Calculated properties

Calculations on SrCaTiSnO6 in I-4 with DFT (PBE) yield a theoretical density of 5.143 g/cm³, a mean nearest-neighbour distance of 2.095 Å, a lattice parameter a of 5.585 Å, a lattice parameter c of 8.079 Å, a mean bond length at the Ti site for 6-fold coordination of 1.974 Å and a mean bond length at the Sn site for 6-fold coordination of 2.074 Å. With DFT (PBEsol), we obtain for PtSe2 in Pa-3 a theoretical density of 10.13 g/cm³, a mean nearest-neighbour distance of 2.532 Å, a lattice parameter a of 6.140 Å and a mean bond length at the Pt site for 6-fold coordination of 2.532 Å. When PtSe2 (P-3m1) is measured, the density is 9.53 g/cm³. Calculations on Zn2ZrTiO6 in C2/m with DFT (PBE) yield a theoretical density of 4.742 g/cm³, a mean nearest-neighbour distance of 1.957 Å, a lattice parameter a of 12.69 Å, a lattice parameter b of 3.167 Å, a lattice parameter c of 6.720 Å and a lattice parameter β (conventional cell) of 108.4 degrees. With DFT (PBE), we obtain for Al2B4P5N in Cm a theoretical density of 2.843 g/cm³, a mean nearest-neighbour distance of 1.874 Å, a lattice parameter a of 5.772 Å, a lattice parameter b of 9.848 Å, a lattice parameter c of 5.469 Å and a lattice parameter β (conventional cell) of 90.53 degrees. Calculations on vacancy-ordered double perovskite Cs2TeBr6 in Fm-3m with DFT (PBE) yield a theoretical density of 3.992 g/cm³, a mean nearest-neighbour distance of 3.022 Å, a lattice parameter a of 11.32 Å and a mean bond length at the Cs site for 12-fold coordination of 4.005 Å. As measured, it has a = 10.869 Å (powder, synchrotron X-ray diffraction). With PBE+D3(BJ), we obtain for Hf4ZrTi3S16 in P-3m1 a theoretical density of 4.951 g/cm³, a mean nearest-neighbour distance of 2.488 Å, a lattice parameter a of 7.068 Å, a lattice parameter c of 11.33 Å, a mean bond length at the Zr site for 6-fold coordination of 2.542 Å and a mean bond length at the Ti site for 6-fold coordination of 2.446 Å. With DFT (PBEsol), we obtain for ScAlB2N4 in P3m1 a theoretical density of 3.456 g/cm³, a mean nearest-neighbour distance of 1.667 Å, a lattice parameter a of 2.921 Å, a lattice parameter c of 9.724 Å, a mean bond length at the Al site for 4-fold coordination of 1.839 Å and a mean bond length at the Sc site for 4-fold coordination of 1.994 Å. With DFT (PBE), we obtain for AgAuCd2Sb2 in P-4m2 a theoretical density of 8.610 g/cm³, a mean nearest-neighbour distance of 2.887 Å, a mean bond length at the Au site for 8-fold coordination of 2.893 Å and a mean bond length at the Ag site for 8-fold coordination of 2.893 Å. With DFT (PBE), we obtain for HfZrSi2S2 in Imma a theoretical density of 6.363 g/cm³, a mean nearest-neighbour distance of 2.605 Å, a lattice parameter a of 5.001 Å, a lattice parameter b of 5.002 Å, a lattice parameter c of 16.27 Å and a mean bond length at the Zr site for 9-fold coordination of 2.750 Å. Calculations on Sc4AlInN6 in C2/m with DFT (r2SCAN) yield a theoretical density of 5.059 g/cm³, a mean nearest-neighbour distance of 2.169 Å, a lattice parameter a of 5.484 Å, a lattice parameter b of 9.410 Å, a lattice parameter c of 5.476 Å and a lattice parameter β (conventional cell) of 109.5 degrees. Calculations on K2MoO4 in C2/m with DFT (r2SCAN) yield a theoretical density of 3.120 g/cm³, a mean nearest-neighbour distance of 2.033 Å, a lattice parameter a of 12.36 Å, a lattice parameter b of 6.051 Å, a lattice parameter c of 7.518 Å and a lattice parameter β (conventional cell) of 115.6 degrees. In experiments on it, the density is 3.105 g/cm³ (monoclinic, X-ray powder diffraction) and a = 12.348, b = 6.081, c = 7.538 Å (X-ray diffraction, on the paper's own axes). With DFT (PBE), we obtain for Cs9K3In2As6 in Pm a theoretical density of 3.960 g/cm³, a mean nearest-neighbour distance of 3.205 Å, a lattice parameter a of 10.84 Å, a lattice parameter b of 6.373 Å, a lattice parameter c of 12.37 Å and a lattice parameter β (conventional cell) of 101.9 degrees. Calculations on Nb6PbSi in Pm-3 with DFT (PBEsol) yield a theoretical density of 9.430 g/cm³, a mean nearest-neighbour distance of 2.587 Å, a lattice parameter a of 5.187 Å, a mean bond length at the Si site for 12-fold coordination of 2.875 Å and a mean bond length at the Pb site for 12-fold coordination of 2.925 Å. With DFT (PBEsol), we obtain for Ca2Cl3F in Pn-3m a theoretical density of 2.589 g/cm³, a mean nearest-neighbour distance of 2.776 Å, a lattice parameter a of 6.412 Å, a mean bond length at the F site for 4-fold coordination of 2.776 Å and a mean bond length at the Cl site for 4-fold coordination of 2.776 Å. With DFT (PBEsol), we obtain for WSi3C4 in P-43m a theoretical density of 5.853 g/cm³, a mean nearest-neighbour distance of 1.928 Å, a lattice parameter a of 4.476 Å, a mean bond length at the Si site for 4-fold coordination of 1.917 Å and a mean bond length at the W site for 4-fold coordination of 2.007 Å. Calculations on Mg2Zn2SiGeO8 in Imm2 with DFT (PBE) yield a theoretical density of 4.735 g/cm³, a mean nearest-neighbour distance of 1.837 Å, a lattice parameter a of 5.833 Å, a lattice parameter b of 5.913 Å, a lattice parameter c of 8.298 Å and a mean bond length at the Si site for 4-fold coordination of 1.687 Å. Calculations on Sn6Ge8Si3C3 in Pm with DFT (PBEsol) yield a theoretical density of 5.376 g/cm³, a mean nearest-neighbour distance of 2.295 Å, a lattice parameter a of 6.822 Å, a lattice parameter b of 3.944 Å, a lattice parameter c of 16.39 Å and a lattice parameter β (conventional cell) of 97.92 degrees. With DFT (PBE), we obtain for In6AlGaTe7S in Cm (remark: doubtful) a theoretical density of 5.640 g/cm³, a mean nearest-neighbour distance of 2.854 Å, a lattice parameter a of 12.09 Å and a lattice parameter b of 12.03 Å. Calculations on CoIr2Ni5Si8 in Pm with DFT (r2SCAN) yield a theoretical density of 7.971 g/cm³, a mean nearest-neighbour distance of 2.288 Å, a lattice parameter a of 7.830 Å, a lattice parameter b of 3.282 Å, a lattice parameter c of 7.834 Å and a lattice parameter β (conventional cell) of 95.70 degrees. Calculations on CdHg2S3 in Cmc21 with DFT (r2SCAN) yield a theoretical density of 6.533 g/cm³, a mean nearest-neighbour distance of 2.551 Å, a lattice parameter a of 12.54 Å, a lattice parameter b of 7.245 Å, a lattice parameter c of 6.821 Å and a mean bond length at the Cd site for 4-fold coordination of 2.545 Å. With DFT (PBE), we obtain for VMoCoNi3 in C2 a theoretical density of 8.918 g/cm³, a mean nearest-neighbour distance of 2.531 Å, a lattice parameter a of 4.438 Å, a lattice parameter b of 7.676 Å, a lattice parameter c of 4.422 Å and a lattice parameter β (conventional cell) of 109.2 degrees. Calculations on Al4C in R-3m with DFT (PBE) yield a theoretical density of 2.008 g/cm³, a mean nearest-neighbour distance of 2.103 Å, a lattice parameter a of 7.597 Å, a lattice parameter c of 17.86 Å and a mean nearest-neighbor distance dNN(Al) of 2.294 Å. With PBE+D3(BJ), we obtain for Sb8SeS11 in Pm a theoretical density of 4.933 g/cm³, a mean nearest-neighbour distance of 2.551 Å, a lattice parameter a of 10.94 Å, a lattice parameter b of 3.851 Å, a lattice parameter c of 11.23 Å and a lattice parameter β (conventional cell) of 90.20 degrees. Calculations on In2GaAl3P6 in P31m with DFT (PBEsol) yield a theoretical density of 3.576 g/cm³, a mean nearest-neighbour distance of 2.385 Å, a lattice parameter a of 6.841 Å, a lattice parameter c of 6.486 Å, a mean bond length at the In site for 4-fold coordination of 2.519 Å and a mean bond length at the Ga site for 4-fold coordination of 2.341 Å. With DFT (r2SCAN), we obtain for Nb6Si2CN3 in Amm2 a theoretical density of 7.061 g/cm³, a mean nearest-neighbour distance of 2.273 Å, a lattice parameter a of 6.380 Å, a lattice parameter b of 2.960 Å, a lattice parameter c of 16.63 Å and a mean bond length at the C site for 6-fold coordination of 2.334 Å. Calculations on Sc4AlGaN6 in Cm with DFT (PBEsol) yield a theoretical density of 4.055 g/cm³, a mean nearest-neighbour distance of 1.984 Å, a lattice parameter a of 6.163 Å, a lattice parameter b of 10.69 Å, a lattice parameter c of 4.482 Å and a lattice parameter β (conventional cell) of 90.05 degrees. Calculations on Ca2Cu3O5 in Immm with DFT (PBEsol) yield a theoretical density of 5.245 g/cm³, a mean nearest-neighbour distance of 2.024 Å, a lattice parameter a of 3.144 Å, a lattice parameter b of 3.841 Å, a lattice parameter c of 18.39 Å and a mean bond length at the Ca site for 8-fold coordination of 2.484 Å. Calculations on Mg in Cmcm with DFT (PBEsol) yield a theoretical density of 1.794 g/cm³, a mean nearest-neighbour distance of 3.163 Å and a mean bond length at the Mg site for 12-fold coordination of 3.169 Å. In experiments on Mg (hex, P63/mmc), the density is 1.74 g/cm³. With DFT (PBEsol), we obtain for K10Au2As3P in P3m1 a theoretical density of 3.271 g/cm³, a mean nearest-neighbour distance of 2.961 Å, a lattice parameter a of 5.663 Å, a lattice parameter c of 19.02 Å, a mean nearest-neighbor distance dNN(As) of 2.491 Å and a mean nearest-neighbor distance dNN(P) of 2.363 Å. Calculations on Ga4Al4Sb7As in R3m with DFT (PBEsol) yield a theoretical density of 4.849 g/cm³, a mean nearest-neighbour distance of 2.598 Å, a lattice parameter a of 8.600 Å, a lattice parameter c of 21.07 Å, a mean bond length at the Sb site for 4-fold coordination of 2.650 Å and a mean bond length at the As site for 4-fold coordination of 2.527 Å. With DFT (PBEsol), we obtain for Sr4HfTiNb2O12 in I4/mmm a theoretical density of 6.159 g/cm³, a mean nearest-neighbour distance of 2.149 Å, a lattice parameter a of 5.663 Å, a lattice parameter c of 16.05 Å, a mean bond length at the Ti site for 6-fold coordination of 1.965 Å and a mean bond length at the Hf site for 6-fold coordination of 2.046 Å. Calculations on Ga2Al2AsP3 in Fmm2 with DFT (PBE) yield a theoretical density of 3.484 g/cm³, a mean nearest-neighbour distance of 2.395 Å, a lattice parameter a of 7.871 Å, a lattice parameter b of 7.871 Å, a lattice parameter c of 11.12 Å and a mean bond length at the P site for 4-fold coordination of 2.392 Å.